Within GW (G₀W₀@PBE), fluorite CdF₂ (-4.5% uniaxial strain parallel to [110]) is found to have a calculated minimum direct band gap of 6.069 eV. Experimentally, unstrained CdF2 (Fm-3m) has a smallest direct gap of 8.7 eV. Within SevenNet-l3i5 (machine-learned potential), α-quartz SiO₂ is found to have a total-energy difference E − E_I4/mmm of -2.44 meV per atom. LiInO (P4/mmm) was studied in SevenNet-0 (machine-learned potential), where its lowest optical phonon frequency at Γ (imaginary shown as negative) equals 80.32 cm⁻¹. MgTe3 (P-421m) was studied in PET-OMat-S (machine-learned potential), where its second-order elastic constant C44 equals 2.44 GPa and its Poisson's ratio (Hill) equals 0.289. Within LDA, MoAl2B2 (Imm2) (remark: doubtful: it includes the strain energy of another functional's geometry) is found to have a ΔE_f of 0.01 eV/atom. A free-standing 2D crystal of HfSeTe was studied in PBE, where its a-axis length equals 3.871 angstrom, its mean nearest-neighbour distance equals 2.756 angstrom and its vertical height h between the lowest and highest atoms equals 3.341 angstrom. Within EAM (force field), Au₃Pt₄ (R3m) (remark: without LO-TO splitting) is found to have an ω_max(Γ) of 155 cm⁻¹. ordered In₀.₅Ga₀.₅As₀.₇₅P₀.₂₅ (P3m1) (under biaxial strain of +3% in the (101̄0) plane, other dimensions fixed) was studied in PET-OMAD-S (machine-learned potential), where its energy difference ΔE with respect to the unstrained lattice equals 18.94 meV per atom and its mean in-plane stress σ_∥ (positive = tensile) equals 3.800 GPa. Within PBE, AlGaInP₃ (Cm) (ordered Cm structure with 57% unlike-atom pairs) is found to have an energy relative to the Cm ordering with 71% unlike pairs of 10.43 meV per atom. Within r2SCAN, Pt₂VSi₃ (Pmc2₁) ((001) in-plane biaxial strain of +1.2%) is found to have a density of states N(E) averaged over approximately E_F ± 0.4 eV of 0.344 states/eV per atom, an energy difference ΔE with respect to the unstrained lattice of 4.566 meV per atom and a mean in-plane stress σ_∥ (positive = tensile) of 4.233 GPa. Within PET-OMat-S (machine-learned potential), ordered Ti₀.₅Hf₀.₅N (P6̄m2) is found to have an average volume per atom of 12.6 Å³ per atom. ZrSe₂ (P4₂/nmc) was studied in GW (G₀W₀@PBE), where its calculated electronic band gap equals 0.94 eV. Experimentally, ZrSe2 (phase not stated) has a band gap of 1.2 eV (single crystal, 298 K, indirect, E perpendicular to c, optical transmission).